PBE run on orthorhombic Y2InN3 (space group Immm) (remark: without LO-TO splitting) finished: highest zone-center phonon frequency = 491 cm⁻¹
PBE run on brownmillerite Sr2In2O5 (space group Ima2), -3% uniaxial strain along [001] finished: lattice constant a = 16.14 Å, lattice constant b = 6.174 Å, lattice constant c = 5.732 Å, density = 5.640 g/cm³, mean distance to the nearest neighbour = 2.178 Å, shortest distance from O to its first shell of neighbours = 2.046 Å [expt.: Sr2In2O5 (Ima2): a = 15.84, b = 6.049, c = 5.81 Å (diffraction, on the paper's own axes)]
r²SCAN run on orthorhombic Mn2RuO4 (space group Cmce) finished: net magnetic moment = 0.00 μB per atom
LDA run on VSnTe4 (space group P3m1) finished: density of states within about 0.2 eV of the Fermi level = 0.780 states/eV per atom, spin polarisation near the Fermi level = 52.50 %, largest spin moment on one atom = 1.473 μB
PBE run on orthorhombic Ni2GeSi (space group Pmc2_1), -1.5% biaxial strain in the (001) plane finished: density of states at the Fermi level = 0.280 states/eV per atom
r²SCAN run on Ni2CN (space group P4/mmm), on the lattice of V2CN finished: calculated band gap = 0.00 eV
PET-OMAD-S (machine-learned potential) run on tetragonal Sc4AlGaN6 (space group P4/nmm), +0.75% biaxial strain in the (100) plane finished: volume = 10.6 Å³ per atom
revTPSS run on CaRuO3 (space group I4/mcm) finished: density of states within about 0.2 eV of the Fermi level = 0.693 states/eV per atom, spin polarisation near the Fermi level = -38.32 %, largest spin moment on one atom = 0.348 μB
PBE run on KTiOSe (space group Pmm2) finished: volume = 24.3 Å³ per atom
r²SCAN run on vacancy-ordered double perovskite Cs2SnBr6 (space group Fm-3m) finished: volume = 36.8 Å³ per atom
revPBE run on RuCoNiSi6 (space group P3m1), +5.4% shear strain between [1-100] and [11-20] finished: density of states within about 0.2 eV of the Fermi level = 0.375 states/eV per atom
PBE run on monoclinic MgZnW2O8 (space group P2), +1% biaxial strain in the (001) plane finished: volume = 11.5 Å³ per atom
PBEsol run on rhombohedral Zn2PI (space group R3m) finished: volume = 25.1 Å³ per atom
PBE run on trigonal SrHfCl2 (space group P-3m1) (remark: doubtful: it includes the strain energy of another functional's geometry) finished: formation energy = -0.81 eV per atom
PBE run on rhombohedral Pb2SnTiO6 (space group R3m) finished: density = 8.316 g/cm³, mean distance to the nearest neighbour = 2.088 Å, lattice constant a = 5.742 Å, lattice constant c = 14.20 Å, mean distance from the Sn site to its 6 nearest neighbours = 2.093 Å
RPBE run on wurtzite GaN (space group P6_3mc), +1.5% uniaxial strain along [11-20] finished: lowest optical phonon at the zone centre (negative if imaginary) = 135.5 cm⁻¹, mean electronic relative permittivity = 6.161, long-wavelength refractive index (mean over directions) = 2.482 [expt.: unstrained GaN (P63mc): electronic permittivity = 5.35, refractive index = 2.6 (at 400 nm)]